DFT results

In$_{2}$GaSe$_{3}$, 2D sheet
functional: PBE+D3
E$_{vac}$ − E$_{VBM}$: 5.77 eV

Cr3B4 in Immm
functional: PBE
density of electronic states g(E) within roughly 0.2 eV on either side of the Fermi level: 0.669 states/eV per atom

InCu$_{3}$O$_{2}$ in P2, (100) face, 13.7 Å thick
functional: PBE
surface energy σ: 0.41 J/m²

TaSeTe in P$\bar{6}$m2, substitutional Nb impurity at the Ta site (next to 6 Te), 1 in every 8 substituted
functional: rev-vdW-DF2
lattice parameter a: 3.537 Å
c: 13.51 Å
⟨d⟩ from the doped site to its 6 NNs: 2.807 Å
volumetric strain based on volume per atom: -0.106 %

TaWMo$_{2}$S$_{8}$ in P3m1, neutral Ta-on-Mo antisite defect (site 1 of 2), 36-atom supercell, referenced to the pure elements
functional: rev-vdW-DF2
defect formation enthalpy ΔH$_{f}$: -0.51 eV

GaLu$_{2}$InO$_{6}$ in R3
functional: SCAN
computed E$_{gap}$: 3.23 eV

PdNi in P$\bar{6}$m2, (11$\bar{2}$0) face, 9.3 Å thick
functional: EAM (force field)
surface energy σ: 1.73 J/m²

Si$_{2}$GeN$_{4}$ in P2$_{1}$/m, (010) face, 7.4 Å thick
functional: PBEsol
electron affinity: 4.64 eV

CuInO$_{2}$ (copper indium oxide) in R3m, (11$\bar{2}$0) face, 7.0 Å thick
functional: PBE
average nearest-neighbour interatomic distance: 1.982 Å
slab thickness d between the centres of the outermost atoms: 5.435 Å
shortest interatomic distance: 1.850 Å

SnSi$_{2}$O$_{6}$ in C2, neutral vacancy on the Sn sublattice, 36-atom supercell, referenced to the pure elements
functional: MACE-MPA-0 (machine-learned potential)
defect formation enthalpy ΔH$_{f}$: 11.49 eV

ZnGeHf2O6 in R3
functional: LDA
atomic volume: 11.8 Å³/atom

Ba$_{3}$SrSi$_{8}$ in R32, neutral interstitial H, 24-atom supercell, referenced to the pure elements
functional: PET-OMat-S (machine-learned potential)
defect formation enthalpy ΔH$_{f}$: 0.18 eV

SrH$_{2}$ (strontium dihydride), thin (111)-oriented layer, about 10 Å thick, with chlorine in place of the outermost hydrogen
functional: RPBE
computed direct band gap: 3.691 eV

HfSn$_{2}$TeS$_{4}$Se, 2D sheet
functional: PET-OMat-S (machine-learned potential)
mixing enthalpy ΔH$_{mix}$ with respect to HfSn$_{2}$S$_{5}$Se and HfSn$_{2}$Te$_{5}$Se in the same 2D structure: 5.230 meV per atom

HfZrSi2 in P21/m
functional: vdW-DF
density of electronic states g(E) within roughly 0.2 eV on either side of the Fermi level: 0.241 states/eV per atom

HgZnSeTe in R3m
functional: r2SCAN
formation energy per atom: -0.43 eV/atom

Ga$_{3}$Al$_{5}$Sb$_{2}$As$_{6}$ in Cm
functional: PET-OMat-S+D3(BJ) (machine-learned potential)
polycrystalline longitudinal sound velocity: 5.073 km s⁻¹
aggregate shear-wave velocity V$_{S}$: 2.876 km s⁻¹
Debye temperature from elastic wave velocities: 328.9 K

In$_{3}$GaP$_{4}$ in R3m, substitutional Si impurity at the Ga site, 1 in every 4 substituted
functional: PBE
lattice parameter a: 4.145 Å
c: 40.42 Å
⟨d⟩ from the doped site to its 4 NNs: 2.372 Å
volumetric strain based on volume per atom: 0.080 %

GeCrTe$_{3}$ in R$\bar{3}$
functional: PET-OMat-S+D3(BJ) (machine-learned potential)
atomic volume: 26.4 Å³/atom
observed: volume 27.36 Å³/atom (270 K, diffraction)

Al$_{2}$AsSb in Cm
functional: optB88-vdW
atomic volume: 26.8 Å³/atom

MgPd, thin (110)-oriented layer, thickness: approx. 9 Å
functional: PBE
lattice parameter a: 3.184 Å
length of lattice vector b: 4.503 Å
average nearest-neighbour interatomic distance: 2.718 Å
distance between the outermost atomic planes: 6.958 Å

WTe$_{2}$ (tungsten(IV) telluride), substitutional In impurity at the W site in a sheet, 1 in every 12 substituted
functional: PBE
lattice parameter a: 3.622 Å
distance between the outermost atomic planes: 3.706 Å
⟨d⟩ from the doped site to its 6 NNs: 2.960 Å
areal strain based on area per atom: 3.081 %

Zn2Cd2TeSe2S in P2
functional: PBE+D3
electron band mass: 0.08 m_0

wurtzite mercury(II) sulfide, (10$\bar{1}$0) face, 14.4 Å thick
functional: PBEsol+D3(BJ)
E$_{vac}$ − E$_{VBM}$: 5.57 eV
observed: HgS (phase not stated): ionisation energy 5.9 eV (photoelectric threshold)

3R-gallium monoselenide, substitutional Hg impurity at the Ga site (site 2 of 2), 1 in every 14 substituted
functional: r2SCAN+D3(BJ)
remark: doubtful: it includes the strain energy of another functional's geometry
substitutional energy: 1.48 eV

TaNbN in P1
functional: PBEsol
theoretical density: 12.12 g cm⁻³
average nearest-neighbour interatomic distance: 2.140 Å
lattice parameter a: 4.935 Å
length of lattice vector b: 5.252 Å
c: 5.262 Å
average distance from Nb to its 3 nearest neighbors: 2.152 Å

LiMg$_{3}$Ag$_{4}$ in Im$\bar{3}$m, neutral Ag-on-Mg antisite defect, 32-atom supercell, referenced to the pure elements
functional: PET-MAD-S 1.6 (machine-learned potential)
defect formation enthalpy ΔH$_{f}$: 0.49 eV

Ni3RuSi8 in Pm-3m
functional: LDA
density of electronic states g(E) within roughly 0.4 eV on either side of the Fermi level: 0.249 states/eV per atom

zinc metagermanate ilmenite, substitutional Si impurity at the Ge site, 1 in every 8 substituted
functional: HSE06@PBE
computed widest gap in the density of states around E$_{F}$: 4.051 eV
computed energy gap between occupied and unoccupied states: 4.051 eV

SnSi$_{2}$Ge$_{3}$ in P3m1, neutral vacancy on the Si sublattice (site 2 of 2), 24-atom supercell, referenced to the pure elements
functional: r2SCAN
defect formation enthalpy ΔH$_{f}$: 2.49 eV

Sn$_{4}$S$_{5}$Se$_{3}$ in Pm, neutral vacancy on the Se sublattice (site 2 of 3), 24-atom supercell, referenced to the pure elements
functional: PBEsol+D3(BJ)
remark: doubtful: it includes the strain energy of another functional's geometry
defect formation enthalpy ΔH$_{f}$: 1.55 eV

AgO$_{4}$I in I$\bar{4}$2m, (100) face, 7.8 Å thick
functional: PBEsol
surface energy σ: 0.13 J/m²